Calculated properties

PBE gives ScGa (Pm3̄m) a cell parameter a of 3.356 Å, a mass per unit volume of 5.039 g/cm³, an average nearest-neighbor distance of 2.906 Å and a shortest interatomic distance d_min of 2.906 Å. PBEsol predicts that HfZrTiN₃ (P3m1) (under +1.5% of biaxial strain in the (0001) plane) has a cell parameter a of 3.184 Å and a cell parameter along the c axis of 7.543 Å. PBEsol gives CsRbB2C14 (Cm) a cell parameter a of 10.10 Å, a lattice constant b of 11.54 Å and a cell parameter along the c axis of 5.057 Å. r2SCAN gives a two-dimensional structure of Hf₂SnS₆ a cell parameter a of 3.642 Å, a lattice constant b of 19.07 Å and an out-of-plane distance between the outermost atoms of 3.028 Å. r2SCAN predicts that Cs2PtI6 (Fm-3m) has a cell parameter a of 11.57 Å. When it is measured, a = 11.158 Å (diffraction). PBE+D3(BJ) gives substitutional bismuth on the hafnium site (Bi_Hf) in 1T-hafnium diselenide (1 in 9) a cell parameter a of 3.766 Å, a cell parameter along the c axis of 6.002 Å, an average distance from the dopant site to its 6 nearest neighbors of 2.863 Å and a change in average atomic volume of 1.502 %. PBE predicts that Au4Cu (R-3m) has a cell parameter a of 2.902 Å and a cell parameter along the c axis of 34.85 Å. PBEsol predicts that NiZnSn2 (P-3m1) has a cell parameter a of 4.164 Å, a cell parameter along the c axis of 4.978 Å, a mass per unit volume of 8.031 g/cm³, an average nearest-neighbor distance of 2.554 Å and a shortest interatomic distance d_min of 2.489 Å. PBEsol gives KMgSb (P6₃mc) a cell parameter a of 4.803 Å, a cell parameter along the c axis of 11.65 Å, a mass per unit volume of 2.642 g/cm³, an average nearest-neighbor distance of 3.038 Å and a shortest interatomic distance d_min of 2.789 Å. PBEsol gives Ga₂Al₃AsSb₄ (R3m) a cell parameter a of 4.279 Å, a cell parameter along the c axis of 52.47 Å, a mass per unit volume of 4.685 g/cm³, an average nearest-neighbor distance of 2.595 Å and a shortest interatomic distance d_min of 2.467 Å. PBEsol gives C substituting for N (site 2 of 8) in Sn3GeSi2N8 (Pm) (12.5% C) a cell parameter a of 8.445 Å, a lattice constant b of 3.149 Å, a cell parameter along the c axis of 8.462 Å, an average distance from the dopant site to its 3 nearest neighbors of 2.046 Å and a change in average atomic volume of 1.568 %. r2SCAN gives NbVC (P3m1) a cell parameter a of 3.018 Å and a cell parameter along the c axis of 4.754 Å.